Crystal & Space group & Case & Theory & Remark & Result & experiment \\
\hline
CrNbTa$_2$N$_4$ & P3m1 & -2.25% biaxial strain parallel to (11$\bar{2}$0) & PBE & - & net magnetic moment μ 0.15 μB per atom & - \\
cubic double perovskite NbYBa$_2$O$_6$ & - & +1% biaxial strain parallel to (111) & r2SCAN & without LO-TO splitting & highest-frequency Γ mode without LO–TO splitting 795 cm⁻¹ & unstrained NbYBa2O6 (Fm-3m): highest zone-centre phonon 806 cm⁻¹ (powder, Raman) \\
RbNa$_3$F$_4$ & Pm$\bar{3}$m & - & MS2 & doubtful: it includes the strain energy of another functional's geometry & E$_f$ -2.47 eV/atom & - \\
Ti$_2$HfSr$_3$O$_9$ & P4/mmm & ε_[001] = -1.2%, uniaxial & r2SCAN & - & mean lateral strain ε$_{lat}$ 0.257 % & - \\
ZnCa$_2$O$_2$Cl$_2$ & I4/mmm & - & PBEsol & - & computed E$_g$ 1.89 eV & - \\
GaAlNAs & R3m & - & r2SCAN & - & density of states within about 0.2 eV of the Fermi energy 0.124 states/eV per atom & - \\
Mg$_8$S$_4$Se$_3$Te & P3m1 & - & MACE-MPA-0 (machine-learned potential) & - & lowest q = 0 optical phonon frequency ν$_{opt}$ (minus sign if imaginary) 23.07 cm⁻¹ & - \\
SnGe$_3$S$_2$Se$_2$ & Pm & +2.4% biaxial strain parallel to (001) & rVV10 & - & distance from tin to the furthest atom in its first coordination sphere 2.843 angstrom; out-of-plane strain ε$_⊥$ for the (001) orientation -1.348 % & - \\
In$_8$TeS$_3$Se$_4$ & P3m1 & ε_[1$\bar{1}$00] = +1%, uniaxial & PBE+D3(BJ) & - & energy difference ΔE with respect to the unstrained lattice 0.479 meV/atom; tension-positive uniaxial stress 0.539 GPa & - \\
HfSrO$_3$ & P4/mbm & ε_[110] = +1.5%, uniaxial & CHGNet 0.3.0+D3(BJ) (machine-learned potential) & - & energy difference ΔE with respect to the unstrained lattice 2.282 meV/atom; tension-positive uniaxial stress 3.535 GPa & - \\
Sr2Pt5Zn5 & Amm2 & on the lattice of Sr2Pt5Cd5 & PBEsol & - & density of states within about 0.4 eV of the Fermi energy 0.387 states/eV per atom & - \\
Fe2CoNi & P4/mmm & - & r2SCAN & - & net magnetic moment μ 2.16 μB per atom & - \\
CuAuBrI & Pmm2 & - & vdW-DF-cx & - & E$_f$ -0.10 eV/atom & - \\
Ga3Al2P5 & R3m & on the lattice of Ga3Al2As5 & PBE0 & - & computed min. direct gap 2.403 eV & - \\
Sb$_2$S$_3$ & - & nanosheet & PBE & - & ionization potential (IP) 5.50 eV & - \\
zinc blende NbN & F$\bar{4}$3m & - & LDA & - & a 4.697 angstrom; D$_{calc}$ 6.855 g/cm3; ⟨d$_{NN}$⟩ 2.034 angstrom & NbN (δ, cubic, B1 (rock-salt), Fm-3m): density 8.47 g/cm³ (calculated from X-ray lattice constants) \\